When cubic CsPbBr3 (Pm-3m, cubic) is calculated with DFT-PBEsol, the volume per atom is 40.6 A^3/atom. Experiment gives it a volume of 40.45 Å³/atom (diffraction).
We ran PET-OMAD-S (machine-learned potential) on GeBiInS4 (I-4m2) (at 2 GPa) and found that its volume per atom is 22.0 A^3/atom.
When W2MoCrN4 (P-3m1) is calculated with MACE-MPA-0 (machine-learned potential), the volume per atom is 9.7 A^3/atom.
We ran PBE+U on Gd2Ni3GeSi (P21/c, monoclinic) and found that its volume per atom is 17.8 A^3/atom.